Calculated properties

According to HSE06, a copper dopant on a silver site in SrScAgTe3 (space group P2_1/m) (substitution level 1/4) has a computed widest gap in the density of states around EF of 1.043 eV and a computed HOMO-LUMO gap of 1.043 eV.
According to HSE06, a tellurium dopant on an iodine site (site 2 of 3) in SnI2 (space group C2/m) (substitution level 1/18) has a computed widest gap in the density of states around EF of 1.303 eV, a computed HOMO-LUMO gap of 0.000 eV, a net μ_spin per cell of 1 Bohr magnetons and a largest single-site spin moment (m_max) of 0.384 Bohr magnetons. In experiments on undoped SnI2 (C2/m), the band gap is 2.4 eV.
According to HSE06, a neutral cobalt antisite on the scandium site in ScNbCo2Sb2 (space group Pmn2_1) (periodic cell with 24 atoms) has a computed widest gap in the density of states around EF of 0.913 eV, a computed HOMO-LUMO gap of 0.913 eV, a net μ_spin per cell of 4 Bohr magnetons and a largest single-site spin moment (m_max) of 2.193 Bohr magnetons.
At the HSE06 level, a neutral vacancy on the sulfur sublattice in Cd3STe2 (space group Imm2) (periodic cell with 30 atoms) shows a computed widest gap in the density of states around EF of 1.815 eV and a computed HOMO-LUMO gap of 1.815 eV.
According to HSE06, Se substituting for Te (site 3 of 6) in MgCd2Te3 (space group P3m1) (1 in 18) has a computed widest gap in the density of states around EF of 1.847 eV and a computed HOMO-LUMO gap of 1.847 eV.
At the HSE06 level, a lead dopant on an indium site (site 3 of 3) in In5P3As2 (space group C2) (substitution level 1/20) shows a computed widest gap in the density of states around EF of 0.625 eV and a computed HOMO-LUMO gap of 0.000 eV. As measured, In5P3As2 (alloy, F-43m) has a band gap of 0.93 eV (film, 4 K, photoluminescence).
According to r²SCAN+D3(BJ), a neutral vacancy on the scandium sublattice in ScTaO4 (space group P2/m) (periodic cell with 24 atoms) has a computed widest gap in the density of states around EF of 3.317 eV and a computed HOMO-LUMO gap of 0.000 eV.
At the HISS level, a bromine dopant on an iodine site in FrICl2 (space group R-3m) (substitution level 1/8) shows a computed widest gap in the density of states around EF of 4.069 eV and a computed HOMO-LUMO gap of 4.069 eV.
According to r²SCAN0, Ag2ZnSnS3Te (space group P1) has a computed widest gap in the density of states around EF of 1.889 eV and a computed HOMO-LUMO gap of 1.889 eV.
According to HSE06, a neutral vacancy on the strontium sublattice in FrSrF3 (space group Pm-3m) (periodic cell with 35 atoms) has a computed widest gap in the density of states around EF of 7.244 eV, a computed HOMO-LUMO gap of 0.082 eV, a net μ_spin per cell of 2 Bohr magnetons and a largest single-site spin moment (m_max) of 0.291 Bohr magnetons.
At the GFN1-xTB (tight binding) level, Ge2Si5 (space group C2/m) shows a computed widest gap in the density of states around EF of 0.432 eV and a computed HOMO-LUMO gap of 0.432 eV.
At the HSE06 level, Na substituting for Pb (next to 6 Te) in Pb7S2Te5 (space group P-1) (1 in 14) shows a computed widest gap in the density of states around EF of 1.188 eV and a computed HOMO-LUMO gap of 0.000 eV.
According to PBEsol, Sr substituting for La in tetragonal LaVO4 (space group I41/amd) (1 in 6) has a computed widest gap in the density of states around EF of 3.062 eV and a computed HOMO-LUMO gap of 0.000 eV. Measurements on undoped LaVO4 (monoclinic monazite, P21/c) find a band gap of 3.5 eV (powder).
At the DD-r²SCANH level, thortveitite-type In2Si2O7 shows a computed widest gap in the density of states around EF of 6.393 eV and a computed HOMO-LUMO gap of 6.393 eV.
According to AM05, a neutral vacancy on the yttrium sublattice in Y2ZrO5 (space group C2/c) (periodic cell with 32 atoms) has a computed widest gap in the density of states around EF of 3.548 eV and a computed HOMO-LUMO gap of 0.270 eV.
According to HSE12s, a mercury dopant on a cadmium site (site 5 of 5) in Cd8Se3Te5 (space group Cm) (substitution level 1/16) has a computed widest gap in the density of states around EF of 1.327 eV and a computed HOMO-LUMO gap of 1.327 eV.
According to SCAN+rVV10, Fe6Nb6SO23 (space group P1) (remark: not the ground state) has a computed widest gap in the density of states around EF of 0.691 eV and a computed HOMO-LUMO gap of 0.234 eV.
According to HSE06, a tin dopant on a gallium site (next to 3 As and 1 P) in Ga3Al2P2As3 (space group C2) (substitution level 1/9) (remark: doubtful: the cell isn't fully relaxed) has a computed widest gap in the density of states around EF of 2.007 eV and a computed HOMO-LUMO gap of 0.000 eV.
At the TASK level, a bismuth dopant on a selenium site (next to 1 Ga and 2 In) in In3GaSe2S2 (space group Cm) (substitution level 1/6) shows a computed widest gap in the density of states around EF of 0.780 eV and a computed HOMO-LUMO gap of 0.569 eV.
At the HSE06 level, Cs2SbOF5 (space group I4mm) shows a computed widest gap in the density of states around EF of 5.020 eV and a computed HOMO-LUMO gap of 5.020 eV.
At the HSEsol level, N substituting for Se (site 4 of 7) in TiSn3SSe7 (space group P3m1) (1 in 28) shows a computed widest gap in the density of states around EF of 0.545 eV, a computed HOMO-LUMO gap of 0.545 eV, a net μ_spin per cell of 1 Bohr magnetons and a largest single-site spin moment (m_max) of 0.785 Bohr magnetons.
At the r2SCAN level, a neutral vacancy on the cadmium sublattice (next to 1 S and 3 Te) in CdZn3STe3 (space group Pm) (periodic cell with 32 atoms) shows a computed widest gap in the density of states around EF of 1.355 eV and a computed HOMO-LUMO gap of 0.000 eV.
According to PBEsol, an aluminum dopant on a boron site in SrB2PtO6 (space group R-3) (substitution level 1/8) has a computed widest gap in the density of states around EF of 1.926 eV and a computed HOMO-LUMO gap of 1.926 eV.
At the HSE06 level, a neutral lutetium interstitial in LuF3 (space group Pm-3m) (periodic cell with 32 atoms) shows a computed widest gap in the density of states around EF of 5.412 eV, a computed HOMO-LUMO gap of 1.189 eV and a net μ_spin per cell of 1 Bohr magnetons.
At the DD-RSH-CAM level, a sodium dopant on a copper site in chalcopyrite CuGaSe2 (substitution level 1/8) shows a computed widest gap in the density of states around EF of 1.801 eV and a computed HOMO-LUMO gap of 1.801 eV. In the lab, undoped CuGaSe2 (chalcopyrite, I-42d) shows a band gap of 1.7 eV (direct).
According to HSE06, a neutral vacancy on the cadmium sublattice (next to 4 Te) in MgCd4Se2Te3 (space group Cm) (periodic cell with 30 atoms) (remark: doubtful: the moment doesn't fit the electron count, so bands are partly filled on this k-mesh) has a computed widest gap in the density of states around EF of 0.806 eV, a computed HOMO-LUMO gap of 0.000 eV, a net μ_spin per cell of 1 Bohr magnetons and a largest single-site spin moment (m_max) of 0.165 Bohr magnetons.
At the DD-RSH-CAM level, a neutral vacancy on the scandium sublattice in ScHfTaO6 (space group P4_2nm) (periodic cell with 36 atoms) (remark: doubtful) shows a computed widest gap in the density of states around EF of 2.705 eV.
According to HSE06, an aluminum dopant on a silicon site in hexagonal WSi2 (substitution level 1/18) has a computed widest gap in the density of states around EF of 0.243 eV and a computed HOMO-LUMO gap of 0.000 eV. As measured, WSi2 (hexagonal, P6222) has a band gap of 0.4 eV (film, from temperature dependence of resistivity, resistivity versus temperature).
At the PBEsol level, Sb3O4Cl (space group P2/c) shows a computed widest gap in the density of states around EF of 2.548 eV and a computed HOMO-LUMO gap of 2.548 eV.
At the PBEsol level, Co substituting for Zn (site 1 of 2) in Zn3Ta2O8 (space group C2/c) (1 in 6) shows a computed widest gap in the density of states around EF of 0.912 eV and a computed HOMO-LUMO gap of 0.912 eV. Experimentally, undoped Zn3Ta2O8 (C2/c) has a band gap of 4.5 eV (powder, UV-Vis diffuse reflectance).
At the HSE06+D3(BJ) level, Br substituting for Se (6-fold site) in Sb2SeTe2 (space group P-1) (1 in 6) shows a computed widest gap in the density of states around EF of 0.261 eV and a computed HOMO-LUMO gap of 0.000 eV. When undoped Sb2SeTe2 (alloy, R-3m) is measured, the band gap is 0.42 eV (98 K, FTIR).
At the DD-r²SCANH level, a tungsten dopant on a germanium site (6-fold site) in gamma-Ge3N4 (substitution level 1/24) (remark: doubtful: a hybrid seldom loses a moment, so this one has probably kept a false state from its start) shows a computed widest gap in the density of states around EF of 2.046 eV, a net μ_spin per cell of 0.000 Bohr magnetons and a largest single-site spin moment (m_max) of 0.000 Bohr magnetons.